When unstrained Na3TaF8 (C2/c) is measured, the volume is 12.28 Å³/atom (153 K, diffraction). GGA-PBEsol predicts that sodium octafluorotantalate [C2/c] (-2% biaxial strain in the (100) plane) has a volume per atom of 12.1 Å³ per atom.